LaZr2N3 (lanthanum zirconium nitride) in P-3m1 by r2SCAN → density 7.33 g/cm^3, formation energy with respect to competing phases -6 meV atom⁻¹, cohesive energy 6.78 eV per atom, total density of states (TDOS) at EF 0.29 per eV per atom
FeNb2O3 (iron niobium oxide) in P4/mmm by PBEsol → density 6.97 g/cm^3, formation energy with respect to competing phases 221 meV atom⁻¹, total density of states (TDOS) at EF 0.47 per eV per atom
Rb2Rh2Cu4P5 (rubidium rhodium copper phosphide) in I4/mmm by r2SCAN → density 5.22 g/cm^3, formation energy with respect to competing phases 40 meV atom⁻¹, cohesive energy 3.91 eV per atom, total density of states (TDOS) at EF 0.38 per eV per atom
CoSi4 (cobalt silicide) in I41/amd by r2SCAN → density 4.10 g/cm^3, formation energy with respect to competing phases 181 meV atom⁻¹, cohesive energy 4.74 eV per atom, total density of states (TDOS) at EF 0.26 per eV per atom
In2S2Se in Cm by the study of doping limits (r2SCAN+rVV10, against HSE06's band edges) → p-type pinning energy relative to the VBM 0.44 eV, n-type dopability limit below the conduction-band minimum (CBM) -0.50 eV
Li3Mn2Al3O8 (lithium manganese aluminum oxide) in R-3m by r2SCAN+U → cell volume per atom 9.1 Å³/atom
BaHfSe3 (barium hafnium selenide) in Pnma by r2SCAN+rVV10 → density 6.64 g/cm^3, formation energy with respect to competing phases 28 meV atom⁻¹, cohesive energy 5.32 eV per atom
CoNi2Ge4 (cobalt nickel germanide) in C2/m by r2SCAN → formation enthalpy -0.12 eV per atom
CaZn(SO4)2 in P-4n2 by HSE06 → cell volume per atom 14.2 Å³/atom
CuN2O6 in P21/c by r2SCAN+rVV10 → cell volume per atom 12.0 Å³/atom [measured: CuN2O6 (Pmn21): volume = 12.92 Å³/atom (diffraction)]
Mg4Al6O13 in I-43m by r2SCAN → density 2.71 g/cm^3, formation energy with respect to competing phases 116 meV atom⁻¹, cohesive energy 5.95 eV per atom
GeRb4Si2Sn in I-4 by HSE06 → calculated energy gap 1.57 eV
intermetallic CoAl3 in Pnma, (011) surface, spin-restricted by r2SCAN → vacuum work function 4.25 eV
Li4ZrO4 (lithium zirconium oxide) in Cmcm by r2SCAN → cell volume per atom 10.6 Å³/atom
intermetallic MoGaAl in I41md, (114) surface by r2SCAN → surface energy 2.13 J/m^2
CsTaS3 (cesium tantalum sulfide) in Cmc21 by HSE06 → calculated energy gap 1.13 eV